Simulation summary

| compound | symmetry | lab value | functional | volume per atom [Å³/atom] |
|---|---|---|---|---|
| GeO$_{2}$ | I4$_{1}$/amd | GeO2 (P42/mnm): volume 9.21 Å³/atom (diffraction) | r²SCAN+D3(BJ) | 10.4 |
| PtAl$_{4}$ | I4/mmm | - | MS1 | 15.6 |
| FeNi$_{7}$ | Fm$\bar{3}$m | - | DFT (r2SCAN) | 10.7 |
| Hf$_{2}$ZrSSe$_{5}$ | Cm | - | HSE06+D3 | 25.2 |
| Ga$_{5}$PAsSb$_{3}$ | R3m | - | BEEF-vdW | 27.4 |
| Hf$_{4}$Pt$_{4}$Zn$_{3}$Hg | P$\bar{1}$ | - | DFT (PBEsol) | 17.2 |
| AuZn | P4/nmm | AuZn (Pm-3m): volume 15.58 Å³/atom (diffraction) | DFT (PBEsol) | 15.7 |
| GaAlAsSb | P3m1 | - | DFT (LDA) | 25.0 |